Computed values

With SOGGA, we obtain for cubic La3RuPb [Pm-3m] (same cell size and shape as La3RuSn) an average DOS within approximately ±0.2 eV of the Fermi level of 0.594 states/eV per atom, a G_Hill of 28.87 GPa, an E_VRH of 74.95 GPa, a C11 of 109.0 GPa, a C12 of 38.34 GPa and a C44 of 25.22 GPa.
With HSE06, we obtain for orthorhombic Ni4AgCu [Amm2] an average DOS within approximately ±0.2 eV of the Fermi level of 0.279 states/eV per atom, a spin polarization P close to the Fermi level of -5.99 % and a largest local spin magnetic moment μ_spin of 0.982 μ_B.
With rev-vdW-DF2, we obtain for Cu2Al2Se3Te [Pm] an average DOS within approximately ±0.2 eV of the Fermi level of 0.078 states/eV per atom.
With PBEsol, we obtain for tetragonal CeCo2Ga2 [I4/mmm] (remark: doubtful) an average DOS within approximately ±0.2 eV of the Fermi level of 1.388 states/eV per atom.
With LAK, we obtain for tetragonal Ta4NbGa3 [I4/mmm] an average DOS within approximately ±0.2 eV of the Fermi level of 0.463 states/eV per atom.
With LDA, we obtain for Rb3NiH6 [Fm-3m] an average DOS within approximately ±0.2 eV of the Fermi level of 0.302 states/eV per atom, a G_Hill of 13.63 GPa, an E_VRH of 34.55 GPa, a C11 of 42.99 GPa, a C12 of 15.64 GPa and a C44 of 13.60 GPa.
Calculations on orthorhombic MoIr2Co [Cmcm] (ε_biax = +1.5% in the (001) plane) with LDA yield an average DOS within approximately ±0.2 eV of the Fermi level of 0.901 states/eV per atom.
With WC, we obtain for orthorhombic Hf4Ru3Co [Pmmm] (ε_biax = +1% in the (001) plane) an average DOS within approximately ±0.2 eV of the Fermi level of 0.546 states/eV per atom, a spin polarization P close to the Fermi level of 22.42 % and a largest local spin magnetic moment μ_spin of 0.499 μ_B.
With HSE06, we obtain for monoclinic MnWCo3 [Cc] an average DOS within approximately ±0.2 eV of the Fermi level of 0.325 states/eV per atom, a spin polarization P close to the Fermi level of -23.82 % and a largest local spin magnetic moment μ_spin of 3.530 μ_B.
With PBEsol, we obtain for rhombohedral copper indium selenide (CuInSe2) [R-3m] an average DOS within approximately ±0.2 eV of the Fermi level of 0.506 states/eV per atom and an average Fermi velocity of 4.910 10⁵ m/s.
With HSEsol, we obtain for cubic tungsten monophosphide (WP) [Fm-3m] an average DOS within approximately ±0.2 eV of the Fermi level of 0.893 states/eV per atom and an average Fermi velocity of 6.150 10⁵ m/s.
Calculations on cubic BiAlH6 [Fm-3m] with r²SCAN yield an average DOS within approximately ±0.2 eV of the Fermi level of 0.065 states/eV per atom.
With r²SCAN, we obtain for tetragonal CrPt6Al [P4/mmm] (same cell size and shape as CrPt6In) an average DOS within approximately ±0.2 eV of the Fermi level of 1.053 states/eV per atom, a spin polarization P close to the Fermi level of 38.36 % and a largest local spin magnetic moment μ_spin of 3.402 μ_B.
With r²SCAN, we obtain for orthorhombic Ca2Cu2Zn [Immm] (same cell size and shape as Ca2Ru2Zn) an average DOS within approximately ±0.2 eV of the Fermi level of 0.580 states/eV per atom.
With rSCAN, we obtain for cubic BaCaSnBiO6 [F-43m] (same cell size and shape as BaSrSnBiO6) an average DOS within approximately ±0.2 eV of the Fermi level of 0.109 states/eV per atom.
Calculations on rhombohedral AISe (AgInSe2) [R-3m] with LDA yield an average DOS within approximately ±0.2 eV of the Fermi level of 0.375 states/eV per atom, an average Fermi velocity of 4.705 10⁵ m/s, a G_Hill of 27.54 GPa, an E_VRH of 74.18 GPa, a C11 of 121.6 GPa and a C12 of 57.14 GPa.
Calculations on Ti2Ta2Nb2C3 [C2/m] (-0.75% uniaxial strain along [100]) with PBEsol yield an average DOS within approximately ±0.2 eV of the Fermi level of 0.459 states/eV per atom, an E_strained − E_unstrained of 0.331 meV atom⁻¹ and a σ_uniaxial (tensile > 0) of -1.122 GPa.
With optB88-vdW, we obtain for ZrMoSe4 [Cm] an average DOS within approximately ±0.2 eV of the Fermi level of 0.585 states/eV per atom.
With PBEsol, we obtain for tetragonal Sc5Ag4Cd [P4/mmm] an average DOS within approximately ±0.2 eV of the Fermi level of 0.906 states/eV per atom.
Calculations on tetragonal CrFe2Ni5 [I4/mmm] (-3% biaxial strain parallel to (001), zero out-of-plane strain) with PBEsol (remark: doubtful) yield an average DOS within approximately ±0.2 eV of the Fermi level of 0.918 states/eV per atom, a spin polarization P close to the Fermi level of -62.33 %, a largest local spin magnetic moment μ_spin of 2.358 μ_B, an E_strained − E_unstrained of 30.20 meV atom⁻¹ and an average in-plane stress (tensile positive) of -16.15 GPa.
With r²SCAN, we obtain for tetragonal PtTi4Al5 [P4/m] (uniaxially strained by +2.4% along [001]) an average DOS within approximately ±0.2 eV of the Fermi level of 0.538 states/eV per atom, an E_strained − E_unstrained of 2.062 meV atom⁻¹ and a σ_uniaxial (tensile > 0) of 1.703 GPa.
Calculations on rhombohedral chromium sesquiselenide (ε_biax = -3% in the (0001) plane) with r²SCAN yield an average DOS within approximately ±0.2 eV of the Fermi level of 0.072 states/eV per atom, a spin polarization P close to the Fermi level of 93.10 % and a largest local spin magnetic moment μ_spin of 3.186 μ_B. In the lab, unstrained Cr2Se3 (R-3) shows an ordered moment of 2.6 μB (for Cr, 6.5 K, quoted from the magnetic structure study of Adachi et al.).
Calculations on Mo4WAl [C2/m] (+2% biaxial strain in the (001) plane) with HSE06 yield an average DOS within approximately ±0.2 eV of the Fermi level of 0.402 states/eV per atom, an E_strained − E_unstrained of 17.57 meV atom⁻¹ and an average in-plane stress (tensile positive) of 8.885 GPa.
With PBEsol, we obtain for rhombohedral Pd3Si4 [R-3m] (+2.4% biaxial strain parallel to (0001), zero out-of-plane strain) an average DOS within approximately ±0.2 eV of the Fermi level of 0.337 states/eV per atom, an E_strained − E_unstrained of 17.46 meV atom⁻¹ and an average in-plane stress (tensile positive) of 7.109 GPa.
With vdW-DF2, we obtain for cubic Mn2CoSi [F-43m] (remark: doubtful) an average DOS within approximately ±0.2 eV of the Fermi level of 0.728 states/eV per atom, an average Fermi velocity of 1.532 10⁵ m/s, a spin polarization P close to the Fermi level of 97.33 % and a largest local spin magnetic moment μ_spin of 3.002 μ_B.
With PBEsol, we obtain for tetragonal CrRuIr2 [P4/mmm] (same cell size and shape as NbRuIr2) an average DOS within approximately ±0.2 eV of the Fermi level of 0.970 states/eV per atom, an average Fermi velocity of 4.652 10⁵ m/s, a spin polarization P close to the Fermi level of 24.54 %, a G_Hill of 167.3 GPa, an E_VRH of 395.1 GPa and a C11 of 369.7 GPa.
Calculations on tetragonal gold (Au) [I4/mmm] with PBEsol yield an average DOS within approximately ±0.2 eV of the Fermi level of 0.284 states/eV per atom, an average Fermi velocity of 13.71 10⁵ m/s, a C11 of 159.5 GPa, a C12 of 164.9 GPa, a C13 of 163.6 GPa and a C33 of 237.6 GPa.
With r²SCAN, we obtain for HfZrZnCuSn4 [Pmm2] an average DOS within approximately ±0.2 eV of the Fermi level of 0.203 states/eV per atom.
With r²SCAN, we obtain for tetragonal AuCu2Ag [P4/mmm] an average DOS within approximately ±0.2 eV of the Fermi level of 0.254 states/eV per atom, an average Fermi velocity of 9.320 10⁵ m/s, a G_Hill of 38.09 GPa, an E_VRH of 105.0 GPa, a C11 of 190.1 GPa and a C12 of 111.1 GPa.
With r²SCAN+rVV10, we obtain for Ni2RhAl3 [P3m1] an average DOS within approximately ±0.2 eV of the Fermi level of 0.532 states/eV per atom.
Calculations on tetragonal CeIrAl4Ga2 [P4/mmm] (shear strain of +4.5% between the [110] and [001] directions) with r²SCAN yield an average DOS within approximately ±0.2 eV of the Fermi level of 0.712 states/eV per atom, an E_strained − E_unstrained of 8.018 meV atom⁻¹ and a tangential stress of 3.121 GPa.
Calculations on tetragonal HfRu5Si4 [P4/mmm] with optB88-vdW yield an average DOS within approximately ±0.2 eV of the Fermi level of 0.316 states/eV per atom.